Q: What does PBEsol give for D022 TaPd3 [I4/mmm] (+1.2% uniaxial strain along [100])?
A: The atomic volume is 15.0 Å3/atom.
In experiments on unstrained TaPd3 (I4/mmm), the volume is 15.01 Å³/atom (diffraction).

Q: What does HSEsol give for rhombohedral AuBaGaSr [#160]?
A: The atomic volume is 37.3 Å3/atom.

Task: estimate the r²SCAN+D3(BJ)+SOC result for orthorhombic AgCNS [#58].
Answer: atomic volume 19.3 Å3/atom
Experiment gives AgCNS (Pnnm) a volume of 20.16 Å³/atom (diffraction).

Q: What does r2SCAN give for isoferroplatinum (FePt3) (+1.5% uniaxial strain along [110]) (remark: not the ground state)?
A: The atomic volume is 14.8 Å3/atom.
In the lab, unstrained FePt3 (Pm-3m) shows a volume of 14.42 Å³/atom (diffraction).

Q: What does LDA give for Al2BP3 [I-4m2]?
A: The atomic volume is 16.9 Å3/atom.

Q: What does PBEsol give for tetragonal AgY3Zn2 [#123]?
A: The atomic volume is 22.1 Å3/atom.

Task: estimate the r²SCAN+rVV10 result for CdI2-type I2V.
Answer: atomic volume 32.2 Å3/atom

Task: estimate the PET-OMat-S (machine-learned potential) result for tetragonal Al4As2PSb [#121].
Answer: atomic volume 24.3 Å3/atom

Task: estimate the TM result for La2PtAu [P4/mmm].
Answer: atomic volume 24.8 Å3/atom

Q: What does TM give for GaAl3P2As2 [Amm2] (at 4 GPa)?
A: The atomic volume is 20.4 Å3/atom.

Task: estimate the r²SCAN+rVV10 result for orthorhombic AlCoRu [#63].
Answer: atomic volume 12.8 Å3/atom

Q: What does r2SCAN give for alpha-O7V2Zn2 (-0.5% uniaxial strain along [001])?
A: The atomic volume is 13.1 Å3/atom.
In the lab, unstrained O7V2Zn2 (C2/m) shows a volume of 12.71 Å³/atom (diffraction).